First-principles data

HSE12 gives orthorhombic GeSc3Se2 (Immm, no. 71) (under uniaxial strain of +3% in the [100] direction) a mean atomic volume of 21 Å3/atom.
PBEsol predicts that tetragonal BiGeV (I4mm, no. 107) has a mean atomic volume of 19 Å3/atom.
r²SCAN predicts that monoclinic C2MoN2Ru2W5 (C2, no. 5) has a mean atomic volume of 12 Å3/atom.
HSE06 predicts that cubic FeGaRhZr (F-43m, no. 216) (under 9 GPa) has a mean atomic volume of 14 Å3/atom.
r²SCAN gives rhombohedral AlBiO3 (R3c, no. 161) a mean atomic volume of 11 Å3/atom.
HSE06 gives L10 FePt a mean atomic volume of 14 Å3/atom. Measurements on FePt (P4/mmm) find a volume of 13.80 Å³/atom (diffraction).
r²SCAN predicts that orthorhombic Zn5Zr (Cmmm, no. 65) has a mean atomic volume of 16 Å3/atom.
HSE06 gives Sm2ZnGa (P4/mmm) a mean atomic volume of 25 Å3/atom.
BEEF-vdW predicts that monoclinic Cd4MgS2Te3 (Cm, no. 8) has a mean atomic volume of 32 Å3/atom.
LDA predicts that AuCuGa2Te2Se2 (C2) has a mean atomic volume of 25 Å3/atom.
EAM (force field) predicts that orthorhombic MgPd5 (Cmmm, no. 65) (biaxially strained by -1.2% in the (001) plane) has a mean atomic volume of 16 Å3/atom.
r²SCAN predicts that ZrTe2 (P21/m) has a mean atomic volume of 30 Å3/atom.